| Formula | Space group | lab value | Method | Cell volume per atom [Å³ per atom] |
|---|---|---|---|---|
| Sr3Y2P4 | C2/m | - | r2SCAN meta-GGA | 28 |
| MnIr3 | P63/mmc | - | r2SCAN meta-GGA | 14 |
| Ca3LaNi2Co2N4 | Cmm2 | - | r2SCAN meta-GGA | 15 |
| LiAgGeO2 | Cm | - | r2SCAN meta-GGA | 11 |
| La2AlWN5 | P212121 | - | r2SCAN meta-GGA | 15 |
| Y3AlSb4 | P63/mmc | - | r2SCAN+rVV10 | 31 |
| Al3O4 | C2/c | - | r2SCAN meta-GGA | 9 |
| MgHfZn2 | Pmm2 | - | r2SCAN meta-GGA | 18 |
| Hf3Ta2Al2Si | Cmcm | - | r2SCAN meta-GGA | 18 |
| Cu2Se | P43212 | Cu2Se (F-43m): volume 16.60 Å³/atom (diffraction) | r2SCAN meta-GGA | 16 |
| perovskite DyVO3 | - | - | r2SCAN+U | 11 |
| CuO | P42/mmc | CuO (C2/c): volume 10.13 Å³/atom (diffraction) | r2SCAN+U | 11 |
| SrTi3Au5 | Cmcm | - | r2SCAN meta-GGA | 20 |
| Rh2GaAs | Pmn21 | - | r2SCAN meta-GGA | 15 |
| V3AlBi | R3m | - | r2SCAN+rVV10 | 18 |
| Fe2W2O9 | C2/c | - | r2SCAN+U | 11 |